First-principles data

Within DFT-HSE06, a substitutional boron dopant in cubic diamond (C) (1 of 32 replaced) (remark: doubtful) is found to have a net spin moment of the cell of 0.250 μB and a largest spin moment on one atom of 0.022 μB.
Within PBEsol+D3, a neutral Cl vacancy (6-fold site) in Li6ZnCl8 (Fm-3m) (30-atom cell, from the pure elements) (remark: doubtful: it includes the strain energy of another functional's geometry) is found to have a defect formation energy of 4.9 eV.
Experimentally, SiO2 (amorphous) has an ionisation energy of 9.4 eV. The (0 0 1) surface of keatite (SiO2) (slab thickness = 4.6 Å) was studied in PBE0@PBE, where its ionization potential equals 8.3 eV.
Ca2MgPtPd (Imm2) was studied in SevenNet-l3i5 (machine-learned potential), where its energy of formation equals -0.8 eV per atom.
chalcopyrite BeSnAs2 (I-42d) was studied in HSEsol, where its calculated widest gap near the Fermi level equals 1.310 eV and its calculated gap between filled and empty levels equals 1.310 eV.
The (0 0 1) surface of monoclinic SnInAu (C2/m) (slab thickness = 5.8 Å) was studied in DFT-PBE, where its mean distance to the nearest neighbour equals 2.879 Å, its distance between the film's outermost nuclei equals 3.191 Å and its shortest distance between two atoms equals 2.836 Å.
monoclinic ReTa3S4Te4 (Pm) was studied in r2SCAN+rVV10 (remark: doubtful), where its density of states within about 0.4 eV of the Fermi level equals 0.383 states/eV per atom.
The (0 1 0) surface of orthorhombic OsSe2 (Pnnm) (slab thickness = 14.9 Å) was studied in DFT-r2SCAN, where its electron affinity equals 5.0 eV.
trigonal Al2InN3 (P3m1) was studied in DFT (LDA), where its calculated smallest direct gap equals 1.272 eV.
Within DFT-PBEsol, the (11-20) surface of trigonal PbSiGe2 (P3m1) (slab thickness = 4.2 Å) is found to have a mean distance to the nearest neighbour of 2.440 Å, a distance between the film's outermost nuclei of 2.803 Å and a shortest distance between two atoms of 2.351 Å.
Within DFT-PBE, a neutral native zirconium interstitial in orthorhombic ordered Hf0.75Zr0.25O2 (Pmm2) (supercell size: 24 atoms) is found to have a calculated widest gap near the Fermi level of 2.556 eV and a calculated gap between filled and empty levels of 1.040 eV.
Within DFT-PBEsol, silver incorporated on the copper sublattice in rhombohedral CuAl (R-3m) (1 of 16 replaced) is found to have a lattice constant a of 2.764 Å, a lattice constant c of 12.26 Å, a mean distance from the doped site to its 12 nearest neighbours of 2.729 Å and a change in volume per atom of 1.312 %.
In the lab, In2Si2O7 (C2/m) shows a volume of 11.89 Å³/atom (300 K, diffraction). Within PET-MAD-S 1.6 (machine-learned potential), monoclinic In2Si2O7 (C2/m) is found to have a volume of 12 Å³ per atom.
Within PBE+rVV10L, the (110) surface of FeAl (Pm-3m) (6.1 Å film) (remark: doubtful: it includes the strain energy of another functional's geometry) is found to have a surface energy of 2.3 J/m².
cubic ordered Zn0.5Cd0.5In2O4 (F-43m) was studied in MACE-MPA-0 (machine-learned potential), where its volume equals 14 Å³ per atom.
Within DFT-PBE, a neutral Cs-on-Rb antisite in CsRbGeF6 (F-43m) (36-atom cell, from the pure elements) is found to have a defect formation energy of -0.1 eV.
rock-salt NbC (Fm-3m) was studied in DFT-r2SCAN, where its density of states within about 0.2 eV of the Fermi level equals 0.356 states/eV per atom and its mean Fermi velocity equals 8.422 10⁵ m/s.
Within DFT-PBE, the (0 0 1) surface of orthorhombic MnP (slab thickness = 5.8 Å) is found to have a net moment of 1.1 μB per atom.
Within DFT (LDA), the (11-20) surface of ScGaO3 (R-3) (5.2 Å film) is found to have an ionization potential of 6.9 eV.
trigonal Pt3Co2Ru2Ge2Si2 (P3m1) was studied in DFT-PBEsol, where its net moment equals 0.2 μB per atom.
Within DFT-PBE, trigonal AlGaInP3 (P3m1) is found to have a volume of 23 Å³ per atom.
A neutral nitrogen interstitial in fcc Ru (supercell size: 27 atoms) was studied in DFT-PBE, where its density of states within about 0.4 eV of the Fermi level equals 0.960 states/eV per atom.
Within MACE-MPA-0 (machine-learned potential), rhombohedral ordered Mg0.5Zn0.5Te (R3m) is found to have a volume of 32 Å³ per atom.
Within r2SCAN+D3(BJ)-ATM, trigonal Zn3Cd2MgO6 (P31m) is found to have an energy of formation of -1.7 eV per atom.